DFT results

matlockite (PbFCl) (P4/nmm), -4.5% uniaxial strain along [001], other dimensions held | HSE06@PBE | theoretical minimum direct band gap: 4.545 eV [observed: unstrained PbFCl (P4/nmm): optical gap 4.59 eV (single crystal, transmission edge)]
Na₃CuO₃ (P4₂/mnm), -0.75% biaxial strain in the (110) plane | B3LYP | theoretical minimum direct band gap: 3.065 eV
CdZnTe₂ (Pmm2), +1.5% biaxial strain in the (001) plane, other dimensions held | PBE0@PBE | theoretical minimum direct band gap: 2.085 eV
HfGeO4 (Cmmm) | PW91 | theoretical minimum direct band gap: 1.703 eV
cinnabar-type mercury(II) selenide | HSE06@PBE | theoretical minimum direct band gap: 1.135 eV [observed: HgSe (F-43m): band gap 0.0 eV (zero-gap material)]
Rb3Cl2Br (P-6m2), -1.2% uniaxial strain along [0001] | HSE06@PBE | theoretical minimum direct band gap: 5.402 eV
SnSi3C2Ge2 (Cm), +0.5% biaxial strain in the (001) plane | LAK | theoretical minimum direct band gap: 0.528 eV
MoSeTe (P-3m1) | PBE0@PBE | theoretical minimum direct band gap: 2.433 eV
Cs₂Pt₃S₂Se₂ (Fmm2) | HSE06@PBE | theoretical minimum direct band gap: 2.516 eV
Rb2PtI6 (Fm-3m) | GLLB-SC | theoretical minimum direct band gap: 0.934 eV [observed: optical gap 1.33 eV (powder)]
Al₂TaNbO₈ (Cm) | HSE06@PBE | theoretical minimum direct band gap: 5.018 eV
Cu2InAlO4 (P-3m1) | PBEsol | theoretical minimum direct band gap: 1.300 eV
In₂GaAl₂P₅ (Imm2) | WC | theoretical minimum direct band gap: 1.419 eV
In₂O₃ (diindium trioxide) (R3̄) | HSE06@PBE | theoretical minimum direct band gap: 2.663 eV [observed: In2O3 (bixbyite, Ia-3): band gap 2.9 eV]
PtS₂ (platinum disulphide), two-dimensional structure | rSCAN | theoretical minimum direct band gap: 2.147 eV
RbCuTiN₂ (P4̄m2) | PBE | theoretical minimum direct band gap: 1.189 eV
K₂AgSb (Cmcm) | HSE06 | theoretical minimum direct band gap: 2.001 eV
4H-zinc monosulfide, started as P63mc (form 2) | HSEsol | theoretical minimum direct band gap: 3.285 eV [observed: band gap 3.85 eV (4H)]
HfSiO4 (Cmmm) | HSE06@PBE | theoretical minimum direct band gap: 3.818 eV
HfSSe, sheet, +1.6% biaxial strain in its plane | PBEsol | theoretical minimum direct band gap: 0.803 eV
TiRuO3 (R3c) | GW (G0W0 from PBE) | theoretical minimum direct band gap: 1.033 eV
W2Mo2S5Se3 (P3m1) | r²SCAN+D3(BJ) | theoretical minimum direct band gap: 0.951 eV
AlBNP (P3m1) | GW (G0W0 from PBE) | theoretical minimum direct band gap: 2.331 eV
hexagonal tungstia (P6/mmm), -1.6% uniaxial strain along [0001] | HSE06@PBE | theoretical minimum direct band gap: 2.936 eV [observed: unstrained WO3 (P21/c): smallest direct gap 3.5 eV (direct optical gap, photoelectrochemical)]